Simulation summary

[LDA] BaMn₂Sb₂ (No. 139), [100] axis strained uniaxially by +3% (remark: not the ground state): theoretical VBM–CBM gap = 0.0 eV; vs observed: unstrained BaMn2Sb2 (tetragonal ThCr2Si2-type, I4/mmm): band gap 0.41 eV (four-probe electrical resistivity)
[MACE-MPA-0 (machine-learned potential)] CdH₆IrNa (No. 216): lowest optical-branch frequency at the BZ center (negative for an imaginary mode) = -226.6 cm-1